DFT results

PET-OMat-S (machine-learned potential) run on monoclinic W2CoNiSi8 (P2/m, monoclinic) finished: E_form = -0.12 eV per atom
PET-OMat-S (machine-learned potential) run on cubic RbOs2S6 (Fd-3m, cubic) finished: longitudinal wave speed cL in a polycrystal = 4.449 km/s, transverse acoustic velocity vT in polycrystalline form = 2.459 km/s, ΘD (elastic) = 279.2 K
DFT-PBE run on CaF2-type NiSi2, at 4 GPa finished: N(E) within ~0.2 eV of EF = 0.297 states/eV per atom, mean Fermi speed = 6.660 10⁵ m/s, directionally averaged bare plasma frequency = 5.590 eV, orientation-averaged ρλ product = 12.69 10⁻¹⁶ Ω m² [measured: NiSi2 (Fm-3m) at ambient pressure: plasma energy 4.6 eV]
HSE06+D3(BJ)-ATM run on tetragonal SrTiO3 (I4/mcm), +1% uniaxial strain along [001] finished: theoretical smallest valence-to-conduction band gap at the same k-point = 3.488 eV [measured: unstrained SrTiO3 (perovskite, I4/mcm): band gap 3.26 eV (single crystal, 3 K, optical absorption)]
DFT-HSE06 run on orthorhombic Rb2Sn2Cl3I3 (Pmmm, orthorhombic), at 0.5 GPa finished: theoretical smallest valence-to-conduction band gap at the same k-point = 0.578 eV
DFT-PBE run on orthorhombic Rb2SnO2 (P2_12_12_1, orthorhombic), -1.5% biaxial strain in the (001) plane, other dimensions held finished: energy difference ΔE with respect to the unstrained lattice = 1.709 meV per atom, mean in-plane stress σ∥ (positive = tensile) = -0.729 GPa
rVV10 run on orthorhombic SnGeS2 (Pmn2_1, orthorhombic) finished: bulk elastic modulus = 31 GPa
DFT-PBE run on InGa3Al2As6 (C2) finished: V/N = 24.7 Å³/atom
DFT-PBE run on rhombohedral In3ScO6 (R3, rhombohedral) finished: electron effective mass m* = 0.26 mₑ
mBJ run on monoclinic CuCrO2 (C2/m, monoclinic), +1% biaxial strain in the (001) plane (remark: doubtful: the k-points may have missed a band edge, or a crossing of bands) finished: electron effective mass m* = 2.34 mₑ
DFT-r2SCAN run on MgGeN2 (R-3m) finished: V/N = 9.4 Å³/atom
DFT-PBE run on tetragonal AgInCr2O8 (I-4, tetragonal), +0.8% biaxial strain in the (001) plane (remark: doubtful) finished: theoretical VBM–CBM gap = 0.43 eV
DFT-PBEsol run on orthorhombic Fe2PtNi5 (Pmmm, orthorhombic) finished: a = 3.567 Å, unit-cell edge length b = 3.568 Å, length of lattice vector c = 7.091 Å, ρ = 11.05 g/cm^3, ⟨dNN⟩ = 2.477 Å, minimum first-shell distance around Fe = 2.458 Å
DFT (LDA) run on trigonal Ge2VAsS5 (P3m1, trigonal), on the lattice of Ge2VSbS5 finished: maximum local spin moment = 1.905 μ_B
PET-MAD-S 1.6 (machine-learned potential) run on tetragonal TaAlN (P4/nmm, tetragonal) (remark: without LO-TO splitting) finished: highest-frequency Γ mode without LO–TO splitting = 639 cm-1
AM05 run on rhombohedral CoAg3 (R-3m, rhombohedral) finished: V/N = 15.2 Å³/atom
PET-OMat-S (machine-learned potential) run on trigonal Rh3Co7 (P3m1, trigonal), +2% biaxial strain in the (0001) plane finished: energy difference ΔE with respect to the unstrained lattice = 10.48 meV per atom, mean in-plane stress σ∥ (positive = tensile) = 6.785 GPa
DFT-PBEsol run on cubic CaTaSbO6 (F-43m, cubic) finished: a = 7.833 Å, ρ = 6.064 g/cm^3, ⟨dNN⟩ = 2.048 Å
DFT-PBEsol run on tetragonal Mo6PtAl (P-4m2, tetragonal), +3% uniaxial strain along [100] finished: length of lattice vector c = 9.839 Å, ρ = 10.79 g/cm^3, ⟨dNN⟩ = 2.534 Å, minimum first-shell distance around Pt = 2.749 Å, first-shell Pt bond distance (max.) = 2.827 Å, average Poisson strain = -0.662 %
DFT-r2SCAN run on cubic CsRbO (F-43m, cubic), -1.5% biaxial strain in the (001) plane, other dimensions held finished: energy difference ΔE with respect to the unstrained lattice = 3.292 meV per atom, mean in-plane stress σ∥ (positive = tensile) = -1.179 GPa
rigid-ion Morse (force field) run on Li4GeO4 (P-1) finished: V/N = 10.3 Å³/atom [measured: Li4GeO4 (Cmcm): volume 9.60 Å³/atom (diffraction)]
DFT-PBE run on galena (PbS), started as rocksalt finished: longitudinal wave speed cL in a polycrystal = 3.535 km/s, transverse acoustic velocity vT in polycrystalline form = 2.011 km/s, ΘD (elastic) = 220.4 K [measured: longitudinal speed of sound 3450 m/s, or 3.45 km/s (300 K, ultrasonic pulse-echo), transverse speed of sound 1900 m/s (300 K, ultrasonic pulse-echo), Debye temperature 229 K (rock salt, 300 K)]
PET-OMat-S (machine-learned potential) run on trigonal Au4Ag5Sn3 (P3m1, trigonal), -2.4% biaxial strain in the (0001) plane finished: energy difference ΔE with respect to the unstrained lattice = 7.709 meV per atom, mean in-plane stress σ∥ (positive = tensile) = -2.584 GPa
DFT-PBEsol run on bcc Fe (Im-3m, cubic) finished: V/N = 10.8 Å³/atom [measured: volume 11.78 Å³/atom (298 K, diffraction)]
MACE-MPA-0 (machine-learned potential) run on cubic perovskite YAlO3 finished: polycrystalline shear modulus in the Voigt-Reuss-Hill approximation = 128.0 GPa, isotropic Young's modulus in the Voigt–Reuss–Hill (VRH) scheme = 314.0 GPa, elastic constant C11 = 346.2 GPa, elastic constant C12 = 113.6 GPa, elastic constant C44 = 136.5 GPa
PET-OMat-S (machine-learned potential) run on cubic ThB12 (Fm-3m, cubic) finished: V/N = 8.4 Å³/atom
PET-OMat-S (machine-learned potential) run on β-Sn3N4 (P6_3/m, hexagonal) finished: lowest q = 0 optical phonon frequency ν_opt (minus sign if imaginary) = -148.8 cm-1
DFT (LDA) run on trigonal Mg8SSe4Te3 (P3m1, trigonal) (remark: doubtful: it includes the strain energy of another functional's geometry) finished: E_form = -1.11 eV per atom
DFT-PBE run on tetragonal WMoO6 (P4/mmm, tetragonal) finished: theoretical VBM–CBM gap = 0.22 eV
DFT-PBE run on MoS3, 2D slab (remark: doubtful: the cells may differ in a second way, such as a distortion that only some of them made, so their differences needn't come from the stated change) finished: electron affinity = 5.40 eV
DFT-PBEsol run on rhombohedral CdHgS2 (R3m, rhombohedral) finished: E_form = -0.40 eV per atom
DFT-PBEsol run on monoclinic MgZn3O4 (Cm, monoclinic), +2.4% biaxial strain in the (100) plane, other dimensions held finished: lowest q = 0 optical phonon frequency ν_opt (minus sign if imaginary) = 103.9 cm-1